Computed values

We ran MACE-MPA-0 (machine-learned potential) on intermetallic Cs3RbAu2Bi2 (Pm, No. 6) (remark: doubtful: it relaxed to a cell whose proportions differ from the given one's by over 8%; without LO-TO splitting) and found that its highest-frequency Γ mode without LO–TO splitting is 144 cm-1.
We ran PBEsol on calcium iron silicide (CaFe2Si2) (I4/mmm, No. 139) (uniaxial [100] strain of +1%) (remark: without LO-TO splitting) and found that its highest-frequency Γ mode without LO–TO splitting is 416 cm-1.
We ran r²SCAN on intermetallic W2Ni (I4/mcm, No. 140) (remark: without LO-TO splitting) and found that its highest-frequency Γ mode without LO–TO splitting is 351 cm-1.
We ran r²SCAN on CdZn5Te6 (P3m1) (remark: without LO-TO splitting) and found that its highest-frequency Γ mode without LO–TO splitting is 199 cm-1.
We ran PET-MAD-S 1.6 (machine-learned potential) on BaAlSiN3 (P21, No. 4) (remark: without LO-TO splitting) and found that its highest-frequency Γ mode without LO–TO splitting is 944 cm-1.
We ran PET-MAD-S 1.6 (machine-learned potential) on Sr5MgO6 (C2/m) (remark: without LO-TO splitting) and found that its highest-frequency Γ mode without LO–TO splitting is 466 cm-1.
We ran r²SCAN on Mg2SiGeP4 (I-4, No. 82) (remark: without LO-TO splitting) and found that its highest-frequency Γ mode without LO–TO splitting is 470 cm-1.
We ran PBEsol on K2MgGeSe4 (I-42m, No. 121) ((110) plane strained biaxially by +3.6%, remaining dimensions unchanged) (remark: without LO-TO splitting) and found that its highest-frequency Γ mode without LO–TO splitting is 285 cm-1.
We ran rVV10 on carbon dioxide (P42/mnm, No. 136) (at a pressure of 2 GPa) (remark: without LO-TO splitting) and found that its highest-frequency Γ mode without LO–TO splitting is 2279 cm-1. In experiments on CO2 (alpha-CO2 (cubic), Pa-3), the highest zone-centre phonon is 2344 cm⁻¹ (film, 65 K, infrared transmission spectroscopy).
We ran r2SCAN+D3(BJ) on Au2AsPO8 (C2) (remark: without LO-TO splitting) and found that its highest-frequency Γ mode without LO–TO splitting is 1037 cm-1.
We ran PET-OMat-S (machine-learned potential) on yttrium osmium germanide (YOsGe3) (I4mm, No. 107) (remark: without LO-TO splitting) and found that its highest-frequency Γ mode without LO–TO splitting is 276 cm-1.
We ran r²SCAN on AuGeAs2 (C2/m, No. 12) ((100) in-plane biaxial strain of +3%) (remark: without LO-TO splitting) and found that its highest-frequency Γ mode without LO–TO splitting is 248 cm-1.
We ran PBEsol on Ga7P4As3 (R3m, No. 160) (lattice fixed to that of Al7P4As3) (remark: without LO-TO splitting) and found that its highest-frequency Γ mode without LO–TO splitting is 369 cm-1.
When iron niobium fluoride (FeNbF6) (Fm-3m, No. 225) ((001) plane strained biaxially by +1%, remaining dimensions unchanged) is calculated with r²SCAN (remark: doubtful: the run may have ended in a false, metastable or unconverged electronic or spin state; without LO-TO splitting), the highest-frequency Γ mode without LO–TO splitting is 570 cm-1.
We ran PBEsol on intermetallic ScNb2Mg (P4/mmm, No. 123) (remark: without LO-TO splitting) and found that its highest-frequency Γ mode without LO–TO splitting is 327 cm-1.
When silicon ditelluride (Ibam, No. 72) ((001) plane strained biaxially by +1.5%, remaining dimensions unchanged) is calculated with vdW-DF3-opt1 (remark: without LO-TO splitting), the highest-frequency Γ mode without LO–TO splitting is 394 cm-1.
We ran HSE06 on CrZrCN (R3m) (remark: not the ground state; without LO-TO splitting) and found that its highest-frequency Γ mode without LO–TO splitting is 673 cm-1.
We ran MACE-MPA-0 (machine-learned potential) on intermetallic Mo5Ru3 (P4/mmm, No. 123) (remark: without LO-TO splitting) and found that its highest-frequency Γ mode without LO–TO splitting is 184 cm-1.
We ran PET-MAD-S 1.6 (machine-learned potential) on barium magnesium sulfide (BaMg2S3) (P-3m1, No. 164) (remark: without LO-TO splitting) and found that its highest-frequency Γ mode without LO–TO splitting is 344 cm-1.
We ran PBEsol on cesium potassium zinc antimonide (Cs2K2ZnSb2) (R-3m, No. 166) (remark: without LO-TO splitting) and found that its highest-frequency Γ mode without LO–TO splitting is 277 cm-1.
When V4Ni (C2/m) (-1.5% biaxial strain in the (001) plane) is calculated with PET-OMat-S (machine-learned potential) (remark: without LO-TO splitting), the highest-frequency Γ mode without LO–TO splitting is 296 cm-1.
When lithium strontium copper fluoride (LiSrCuF6) (P312, No. 149) (uniaxial [1-100] strain of +1.5%) is calculated with SevenNet-0 (machine-learned potential) (remark: without LO-TO splitting), the highest-frequency Γ mode without LO–TO splitting is 436 cm-1.
We ran PBEsol on manganese tin sulfide (Mn2SnS4) (Cmmm, No. 65) (strained +2.25% in shear between [010] and [100]) (remark: without LO-TO splitting) and found that its highest-frequency Γ mode without LO–TO splitting is 303 cm-1.
When intermetallic PtNiAl2 (I-4m2, No. 119) is calculated with PBEsol (remark: without LO-TO splitting), the highest-frequency Γ mode without LO–TO splitting is 374 cm-1.
When Li2S (Pnma) is calculated with r2SCAN+D3(BJ) (remark: without LO-TO splitting), the highest-frequency Γ mode without LO–TO splitting is 489 cm-1. Experiment gives Li2S (Fm-3m) a highest zone-centre phonon of 373 cm⁻¹ (powder, Raman spectroscopy).
We ran HSE03 on ZrTiNi (P4/nmm) (remark: without LO-TO splitting) and found that its highest-frequency Γ mode without LO–TO splitting is 305 cm-1.
We ran HSE06 on rubidium potassium oxide (RbKO2) (C2/c, No. 15) (remark: without LO-TO splitting) and found that its highest-frequency Γ mode without LO–TO splitting is 887 cm-1.
We ran r²SCAN on scandium nitride (Sc2N) (P63mc, No. 186) ((11-20) in-plane biaxial strain of +2.4%) (remark: without LO-TO splitting) and found that its highest-frequency Γ mode without LO–TO splitting is 455 cm-1.
When TlHGeF6 (P1, No. 1) is calculated with PBEsol (remark: without LO-TO splitting), the highest-frequency Γ mode without LO–TO splitting is 2154 cm-1.
When MnFe2Ga (Fm-3m) is calculated with SevenNet-l3i5 (machine-learned potential) (remark: not the ground state; without LO-TO splitting), the highest-frequency Γ mode without LO–TO splitting is 264 cm-1.
When intermetallic CoPt3 (C2/m, No. 12) is calculated with PET-OMat-S (machine-learned potential) (remark: without LO-TO splitting), the highest-frequency Γ mode without LO–TO splitting is 202 cm-1.
We ran PBEsol on wurtzite zinc(II) selenide (P63mc, No. 186) (at a pressure of 3 GPa) (remark: without LO-TO splitting) and found that its highest-frequency Γ mode without LO–TO splitting is 230 cm-1. When ZnSe (zinc blende, F-43m) at ambient pressure is measured, the highest zone-centre phonon is 205 cm⁻¹ (powder, 300 K, Raman scattering).